monoclinic Nb3Mo2WC2N4 (Cm) by PBEsol => heat of formation -0.65 eV/atom
triclinic C4H5N3O5 (P-1) by DSH => computed band gap Eg 5.39 eV
LaOsAl4 (Pmma) by PBEsol => mean atomic volume 19.1 A^3/atom
Ca2AgCuS2F2 (P-4m2) by AM05 => heat of formation -2.14 eV/atom
trigonal TiVS4 (P-3m1) by LDA => total magnetic moment per atom 0.00 μB per atom
rhombohedral LuSiO (R-3m) by mBJ => strong-absorption edge at α = 10 × 10⁴ cm⁻¹ 2.582 eV, power reflection coefficient at 589 nm 28.57 %, refractive index at a wavelength of 589 nm 3.296, absorption index k at 589 nm 0.050, refractive index at a wavelength of 193 nm 1.460, absorption index k at 193 nm 1.777
Ag2HgSnS2Se2 (Cm) by r2SCAN => density ρ 5.958 g/cc, mean nearest-neighbour (NN) spacing 2.508 angstrom, length of lattice vector a 12.12 angstrom, b-axis length 8.341 angstrom, unit-cell parameter c 8.346 angstrom, lattice parameter β (conventional cell) 90.19 deg
monoclinic AlBiO3 (C2/m) by r²SCAN+D3(BJ) => computed band gap Eg 2.86 eV
monoclinic Mo3VSe4Te4 (Pm), -1.5% uniaxial strain parallel to [010] by rev-vdW-DF2 => mean atomic volume 22.8 A^3/atom
Cs2NaIrO6 (Fm-3m) by SOGGA11-X => computed band gap Eg 3.19 eV
La3Zn4Si2 (P-62m) by r2SCAN => single-crystal elastic constant C33 130.6 GPa, single-crystal elastic constant C44 58.99 GPa, Voigt-Reuss-Hill Poisson ratio ν_VRH 0.348
hexagonal tantalum(IV) carbide (P-62m), -1% equibiaxial strain in (10-10) by MACE-MPA-0 (machine-learned potential) => mean atomic volume 12.1 A^3/atom [measured: unstrained TaC (Fm-3m): volume 11.04 Å³/atom (diffraction)]
orthorhombic copper(I) dicyanamide (Cmcm) by DD-RSH-CAM => strong-absorption edge at α = 10 × 10⁴ cm⁻¹ 5.105 eV, power reflection coefficient at 589 nm 10.74 %, refractive index at a wavelength of 589 nm 1.975, absorption index k at 589 nm 0.000, refractive index at a wavelength of 193 nm 2.195, absorption index k at 193 nm 0.957
Fe2Ni12AlGa (I4/mmm) by MS-B86bl => total magnetic moment per atom 0.77 μB per atom
tetragonal NiCo6In (P4/mmm), using the NiCo6Al cell parameters by HSE06 => total magnetic moment per atom 1.39 μB per atom
hexagonal CHF3 (P63), under 8 GPa pressure by HSE06+D3 (remark: doubtful: two programs disagree under rVV10) => conduction-band effective mass 3.29 mₑ